| Compound | Space group | System | Functional | Result | measured |
|---|---|---|---|---|---|
| Sr2CrN3 | No. 2 | at a pressure of 3 GPa | HSEsol | theoretical band gap E_g 1.9 eV | - |
| B2 LuAu | No. 221 | - | r2SCAN | mean atomic volume 22 Å³ per atom | volume 21.35 Å³/atom (diffraction) |